First-principles data

| Formula | Symmetry | Case | Functional | Remark | Result | measured |
|---|---|---|---|---|---|---|
| Ge2InSbTe5 | P3m1 | -1.6% uniaxial strain along [1-100] | r²SCAN | - | theoretical band gap 0.00 eV | - |
| CuPt-ordered InGaP2 | R3m | at 1 GPa | PBEsol | without LO-TO splitting | top optical phonon 358 cm⁻¹ | InGaP2 (alloy, F-43m) at ambient pressure: highest zone-centre phonon = 372 cm⁻¹ (infrared transmission) |
| ilmenite-type calcium stannate | - | at 9 GPa | HSE06@PBE | - | theoretical band gap 5.08 eV | CaSnO3 (R-3) at ambient pressure: band gap = 4.4 eV (powder, optical absorption) |
| rhombohedral ordered Sn0.5Ge2.5N4 | No. 166 | -2.4% biaxial strain in the (11-20) plane | PBE+D3(BJ) | - | mean electron mass 0.27 electron masses | - |
| monoclinic NbWS4 | No. 8 | +1.2% biaxial strain in the (100) plane | GFN1-xTB (tight binding) | - | volume 16.7 Å³ per atom | - |
| cubic IrSn2 | No. 225 | - | r²SCAN | - | density of states within about 0.2 eV of the Fermi level 0.401 states/eV per atom; mean Fermi velocity 8.103 10⁵ m/s | - |
| monoclinic ordered Si0.5Ge0.125Sn0.375 | No. 3 | - | PBEsol | - | shortest distance from Si to its first shell of neighbours 2.409 Å; longest distance from Si to its first shell of neighbours 2.592 Å | - |
| Hg4SSe3 | P3m1 | -1.2% biaxial strain in the (0001) plane | Stillinger-Weber (force field) | - | volume 27.0 Å³ per atom | - |
| tetragonal KMgBi | No. 129 | - | r²SCAN | - | volume 33.7 Å³ per atom | - |
| ZnGa2Se4 | - | sheet, on the lattice of ZnGa2S4 | PBEsol | - | mean distance to the nearest neighbour 2.377 Å; height between the outermost atoms 9.791 Å; mean distance from the Se site to its first shell of neighbours 2.451 Å | - |
| monoclinic Sc3InAl2N6 | No. 8 | - | PBEsol | doubtful | static permittivity 38.1 | - |
| orthorhombic Co3NiSi8 | No. 65 | -2% uniaxial strain along [010] | GFN1-xTB (tight binding) | - | energy relative to the unstrained cell 1.233 meV/atom; uniaxial stress, positive in tension -1.602 GPa | - |
| B6P | R-3m | at 3 GPa | LDA | - | theoretical smallest direct gap 2.458 eV | - |
| rhombohedral Zn2HfPbO6 | No. 146 | - | SevenNet-0 (machine-learned potential) | - | bulk modulus 141 GPa | - |
| monoclinic ordered GeS0.25Se0.5Te0.25 | No. 6 | +2.25% shear strain between [100] and [010] | rev-vdW-DF2 | - | theoretical smallest direct gap 0.640 eV | - |
| orthorhombic NbTiO4 | No. 65 | - | PBEsol | - | density of states within about 0.2 eV of the Fermi level 0.562 states/eV per atom; energy relative to the P4/mmm structure -172.4 meV/atom | - |
| zinc-blende InAs | F-43m | -1.5% biaxial strain in the (001) plane | PBEsol | without LO-TO splitting | top optical phonon 212 cm⁻¹ | unstrained InAs (F-43m): highest zone-centre phonon = 215 cm⁻¹ (polycrystal, far-infrared reflectivity) |
| cubic NbMo | No. 221 | - | vdW-DF-cx | - | density of states within about 0.2 eV of the Fermi level 0.585 states/eV per atom; mean Fermi velocity 8.478 10⁵ m/s; Drude plasma energy (mean over directions) 8.429 eV; resistivity times mean free path, ρλ (mean over directions) 6.280 10⁻¹⁶ Ω m² | - |
| tetragonal NaYBi | No. 139 | -3% biaxial strain in the (001) plane | PBE | - | density of states within about 0.2 eV of the Fermi level 0.505 states/eV per atom; energy relative to the unstrained cell 19.30 meV/atom; mean in-plane stress, positive in tension -3.527 GPa | - |
| rhombohedral ordered CdS0.8Te0.2 | No. 160 | +0.75% uniaxial strain along [0001] | PBEsol | - | energy relative to the unstrained cell 0.234 meV/atom; uniaxial stress, positive in tension 0.488 GPa | - |
| Li2RhPtGa4 | R-3m | +1% biaxial strain in the (0001) plane | PBE | - | strain normal to the (0001) plane -0.636 % | - |
| orthorhombic YSc5N6 | No. 47 | -3% biaxial strain in the (001) plane, other dimensions held | r²SCAN | - | theoretical band gap 0.16 eV | - |
| tetragonal strontium aluminum tantalate | No. 123 | at 2 GPa | r²SCAN | - | lattice constant a 3.920 Å; lattice constant c 7.778 Å; density 6.658 g/cm³; mean distance to the nearest neighbour 2.076 Å; shortest distance from Ta to its first shell of neighbours 1.957 Å; longest distance from Ta to its first shell of neighbours 1.960 Å | - |
| NaAg3Li4S4 | P-43m | +1% biaxial strain in the (001) plane | PBE | - | density 3.714 g/cm³; mean distance to the nearest neighbour 2.620 Å; shortest distance from Li to its first shell of neighbours 2.595 Å; longest distance from Li to its first shell of neighbours 2.646 Å; strain normal to the (001) plane -0.897 % | - |
| hexagonal CeNiAs | No. 194 | - | HSE03 | - | largest spin moment on one atom 0.987 μB | - |
| hexagonal niobium nitride | No. 194 | on the lattice of ZrN | PBE | doubtful | mean Fermi velocity 4.490 10⁵ m/s | - |
| rhombohedral ordered MgS0.5Se0.5 | No. 160 | - | r²SCAN | - | volume 24.3 Å³ per atom | - |
| orthorhombic InAl2As2Sb | No. 44 | +0.8% uniaxial strain along [010] | PET-OMAD-S (machine-learned potential) | - | energy relative to the unstrained cell 0.363 meV/atom; uniaxial stress, positive in tension 0.577 GPa | - |
| orthorhombic Ti2MoVSi4 | No. 25 | - | PBE | - | energy of formation -0.39 eV per atom | - |
| tetragonal SbOCl3 | No. 136 | at 1.5 GPa | r²SCAN+D3(BJ) | - | hole mass (harmonic mean over directions) 2.256 m_e | - |
| cubic Mg4N | No. 221 | - | PBE | - | volume 17.2 Å³ per atom | - |
| In4SbBi3 | I4mm | - | PBE | - | density of states within about 0.4 eV of the Fermi level 0.346 states/eV per atom | - |